* orthorhombic TaB (tantalum monoboride) (Cmcm, #63), under uniaxial strain of -0.75% in the [001] direction: optB88-vdW volume 11.3 Å³ per atom [experiment: unstrained TaB (Cmcm): volume 11.21 Å³/atom (diffraction)]
* rhombohedral HfIn2MgO6 (R3, #146), uniaxial ε_[11-20] = -4.5%, ε⊥ = 0: DFT-r2SCAN (remark: without LO-TO splitting) top optical phonon 711 cm⁻¹
* cubic Cu3V (Pm-3m, #221): WC net moment 0.75 μB per atom
* BaAuGa3 (I4mm): DFT-PBEsol elastic constant C33 101.3 GPa, elastic constant C44 39.52 GPa, Drude plasma energy (mean over directions) 5.292 eV, Drude plasma energy (in the basal plane) 5.657 eV, Drude plasma energy (along c) 4.475 eV, resistivity times mean free path, ρλ (mean over directions) 13.57 10⁻¹⁶ Ω m²
* orthorhombic NbHfCo4Si4 (Cmmm, #65), uniaxial ε_[100] = +2.4%, ε⊥ = 0: HSE12s density of states within about 0.2 eV of the Fermi level 0.311 states/eV per atom, energy relative to the unstrained cell 9.460 meV/atom, uniaxial stress, positive in tension 9.614 GPa
* monoclinic Co3FeCa2Si2P2 (C2, #5), +2.4% biaxial strain in (001), no Poisson relaxation: DFT-PBEsol density of states within about 0.2 eV of the Fermi level 0.524 states/eV per atom, energy relative to the unstrained cell 14.21 meV/atom, mean in-plane stress, positive in tension 6.179 GPa
* rhombohedral Nb5Ta2 (R-3m, #166): MACE-MPA-0 (machine-learned potential) (remark: without LO-TO splitting) top optical phonon 209 cm⁻¹
* rhombohedral Ti2Nb2C3 (R3m, #160): DFT-HSE06 calculated band gap 0.00 eV
* tetragonal Rh3NbGe2 (P4/mmm, #123): DFT-r2SCAN density 10.43 g/cm³, mean distance to the nearest neighbour 2.605 Å, lattice constant a 2.941 Å, lattice constant c 10.07 Å, mean distance from the Ge site to its 8 nearest neighbours 2.580 Å
* LuAsO4 (I41/a): Hartree-Fock volume 11.5 Å³ per atom [experiment: LuAsO4 (I41/amd): volume 12.53 Å³/atom (diffraction)]
* trigonal MoZrHfTe6 (P3m1, #156): optPBE-vdW density of states within about 0.2 eV of the Fermi level 0.445 states/eV per atom
* orthorhombic Sc2S3 (scandium(III) sulfide) (Pnma, #62): HISS calculated smallest direct gap 1.416 eV [experiment: Sc2S3 (Fddd): band gap 2.8 eV]